| Crystal | Space group | System | experiment | Functional | Remark | Result |
|---|---|---|---|---|---|---|
| CsLaTe₂ | #160 | - | - | HSE06 | - | ΔHf -1.70 eV/atom |
| Sc₃C | #193 | - | - | LDA | - | density of states within about 0.2 eV of the Fermi energy 1.714 states/eV per atom |
| InGa2AlAsSb3 | Cm | - | - | r2SCAN | - | mean nearest-neighbour (NN) distance of gallium for a coordination number of 4 2.633 Å; mean nearest-neighbour (NN) distance of indium for a coordination number of 4 2.741 Å |
| TeO3 | R-3c | -1% biaxial strain in the (0001) plane | unstrained TeO3 (R-3c): volume 11.35 Å³/atom (diffraction) | LDA | - | volume 10.9 Å3/atom |
| Be3CdZn3Se7 | R3m | - | - | PBEsol | - | ΔHf -0.65 eV/atom |
| Ge₂TeS₂Se | #8 | - | - | rVV10 | - | conduction-band effective mass 0.47 m₀ |
| La₂Mn₂O₃Te₂ | #139 | - | - | MACE-MPA-0 (machine-learned potential) | - | volume 20.3 Å3/atom |
| ordered HfS₁.₅Te₀.₅ | #156 | - | - | rVV10 | - | volume 25.0 Å3/atom |
| In₂Al₂N₃Sb | #6 | - | - | r2SCAN | - | frequency of the lowest Γ-point optical mode (negative values denote imaginary frequencies) 66.39 cm^-1 |
| Ca2PtBi3 | R32 | - | - | r2SCAN | doubtful: this method may have relaxed the cell to another structure than the given one | ΔHf -0.51 eV/atom |
| KCaP | #129 | - | - | PET-MAD-S 1.6 (machine-learned potential) | - | bulk elastic modulus 34 GPa |
| PdO2 | P63mc | +1% biaxial strain in the (0001) plane | - | r2SCAN+D3(BJ) | - | frequency of the lowest Γ-point optical mode (negative values denote imaginary frequencies) 43.40 cm^-1; directionally averaged lattice thermal conductivity κL at room temperature 188.6 W/m-K; lattice thermal conductivity perpendicular to the c axis at room temperature 280.6 W/m-K; lattice thermal conductivity parallel to c (300 K) 4.454 W/m-K; isotopically pure lattice thermal conductivity κ_pure at room temperature, averaged over x, y and z 229.7 W/m-K |